| formula | space group | system | functional | volume [Å³/atom] | experimental value |
|---|---|---|---|---|---|
| NiAs-type BaO | P63/mmc | - | DFT-r2SCAN | 20.5 | - |
| scheelite LuVO4 | - | - | PET-OMat-S (machine-learned potential) | 11.6 | LuVO4 (I41/amd): volume = 12.80 Å³/atom (298 K, diffraction) |
| ZnAl2Te4 | P-42m | - | DFT (LDA) | 28.7 | - |
| Cd4S3Se | Amm2 | - | DFT-HSE06 | 26.3 | - |
| CoNiZn2 | P4/mmm | - | DFT-HSE06 | 11.6 | - |
| AlBAs2 | P-4m2 | biaxially strained by +1.5% in the (001) plane | DFT-PBEsol | 18.2 | - |
| BaNiGe | P4/nmm | - | DFT-PBEsol | 26.6 | BaNiGe (Pnma): volume = 25.03 Å³/atom (293 K, diffraction) |
| Nb2Pt | P4/nmm | - | WC | 16.9 | - |
| MgCdSn2P4 | I-4 | - | DFT-r2SCAN | 25.3 | - |
| Al2MoVN4 | P3m1 | - | DFT-HSE06 | 8.9 | - |
| SrTiF6 | R-3m | -0.75% biaxial strain in the (0001) plane | SOGGA | 12.7 | - |
| hexagonal LiIO3 | - | biaxially strained by -0.8% in the (0001) plane | SCAN+rVV10 | 12.6 | unstrained LiIO3 (P63): volume = 13.44 Å³/atom (diffraction) |
| Ga4Te5Se | P1 | - | DFT-PBEsol | 29.8 | - |
| Al4NAs2P | R3m | - | DFT-HSE06 | 18.9 | - |
| Cu3Ge | Pm-3m | - | DFT-r2SCAN | 12.4 | - |
| CuIn2AsTe2 | I-4m2 | - | BEEF-vdW | 31.5 | - |